First-principles data

When tetragonal Na$_2$TaNbO$_6$ (No. 123) is calculated with DFT-LDA, the average volume per atom is 12.0 Å³/atom.
When cubic GdZn (No. 221) is calculated with DFT (PBE) (remark: without LO-TO splitting), the highest optical phonon frequency at Γ is 125 cm⁻¹.
We ran SCAN on tetragonal Pt$_2$Ag$_2$AlAs (No. 99) and found that its density of states within about 0.2 eV of the Fermi energy is 0.527 states/eV per atom.
We ran PBE0@PBE on cubic Cs$_2$GeCl$_6$ (No. 225) ((001) plane strained biaxially by -2.25%, remaining dimensions unchanged) and found that its theoretical band-gap energy is 4.14 eV.
When cubic Mn$_3$Pt (No. 221) is calculated with LAK (remark: not the ground state), the net magnetic moment μ is 3.11 μ_B/atom.
We ran PET-OMAD-S (machine-learned potential) on Li2AuGe (F-43m) (+0.8% uniaxial strain along [001]) and found that its average volume per atom is 14.5 Å³/atom. As measured, unstrained Li2AuGe (F-43m) has a volume of 14.68 Å³/atom (diffraction).
We ran Stillinger-Weber (force field) on trigonal ordered CdS$_{0.5}$Se$_{0.5}$ (No. 156) (remark: without LO-TO splitting) and found that its highest optical phonon frequency at Γ is 369 cm⁻¹.
We ran DFT-LDA on orthorhombic LaFeO$_3$ (No. 74) and found that its density of states within about 0.4 eV of the Fermi energy is 0.560 states/eV per atom, its spin polarization P close to the Fermi level is -62.35 % and its maximum local spin moment is 2.211 Bohr magnetons. In the lab, LaFeO3 (Pnma) shows an ordered moment of 4 μB (for Fe, 290 K, neutron powder diffraction).